First-principles data

Crystal & Space group & System & Theory & Ionization energy [eV] & experiment \\
\hline
BAs & P6$_{3}$/mmc & freestanding sheet, N = 3 layers & HSEsol & 5.3 & - \\
wurtzite GaP & - & (10-10) facet, slab thickness = 9.9 Å & HSE06@PBE & 5.6 & GaP (F-43m): ionisation energy 5.86 eV \\
ScGaO$_{3}$ & C2/m & (001) facet, slab thickness = 11.7 Å & PBE & 6.6 & - \\
GeTe & - & film with its surfaces parallel to the (11-20) planes, approximately 13 Å thick, with Cd on the outermost Ge sites & PBE0@PBE & 5.3 & - \\
ordered ZnSe$_{0.5}$S$_{0.5}$ & P3m1 & (11-20) facet, slab thickness = 5.8 Å & r2SCAN & 6.3 & - \\
ZrSiO4 & I41/amd & (110) surface, 9.4 Å film & r2SCAN & 8.1 & - \\
ordered SnS$_{1.5}$Se$_{0.5}$ & - & freestanding sheet & LDA & 6.3 & - \\
In$_{2}$O$_{3}$ & C2/m & (100) facet, slab thickness = 12.9 Å & PBE & 6.5 & In2O3 (Ia-3): ionisation energy 8.15 eV \\
K4IrO4 & I4/m & (100) surface, 11.7 Å film & PW91 & 1.1 & - \\
Al3BiAsSb & P3m1 & (11-20) surface, 4.3 Å film & HSE06 & 5.5 & - \\
CdTe & - & (110) facet, slab thickness = 6.9 Å & revPBE & 5.1 & ionisation energy 5.8 eV ((110) face) \\
zinc-blende SnC & - & (110) facet, H-terminated 5.3 Å slab & r2SCAN & 4.8 & - \\
Pb5S3Se2 & Immm & (010) surface, 6.1 Å film & PBE & 4.4 & - \\
CaBiS$_{2}$F & P4/nmm & freestanding sheet, 1 ML & HSE06@PBE & 5.1 & - \\
InGaAlAs$_{3}$ & Imm2 & (010) facet, slab thickness = 4.1 Å & WC & 5.2 & - \\
Ga$_{6}$AsP$_{2}$Sb$_{3}$ & P31m & (10-10) facet, slab thickness = 6.2 Å & LDA & 5.2 & - \\